## Al2NP [P3m1, trigonal]
PET-OMAD-S (machine-learned potential) results
K0: 111 GPa

## Ag3Pt [Pm-3m]
PET-OMAD-S (machine-learned potential) results
K0: 145 GPa

## W [Im-3m]
GGA-PBE results
K0: 306 GPa
expt.: bulk modulus 311 GPa (bcc, single crystal, 300 K, adiabatic)

## silver subfluoride (Ag2F) [P-3m1, trigonal]
PET-OMAD-S (machine-learned potential) results
K0: 102 GPa

## Ca2Pd2Mg [Immm, orthorhombic]
PET-OMAD-S (machine-learned potential) results
K0: 57 GPa

## YScTa2O8 [P2]
LDA results
K0: 86 GPa

## AlBNAs [R3m]
LDA results
K0: 159 GPa

## YIn2Cu3O6 [C2/m, monoclinic]
PET-OMAD-S (machine-learned potential) results
K0: 128 GPa

## rock-salt ZnO [Fm-3m]
GGA-PBE results
K0: 166 GPa
expt.: bulk modulus 194 GPa (powder, 300 K, high-pressure X-ray diffraction)

## cubic BAs [F-43m, cubic], at a pressure of 9 GPa
GGA-PBE results
K0: 168 GPa
expt.: BAs (cubic, F-43m) at ambient pressure: bulk modulus 148 GPa

## ZrSiC2 [P3m1], -1.5% biaxial strain in the (0001) plane
GGA-PBEsol results
K0: 174 GPa

## MgPb3Se4 [Pm-3m, cubic]
PET-OMAD-S (machine-learned potential) results
K0: 51 GPa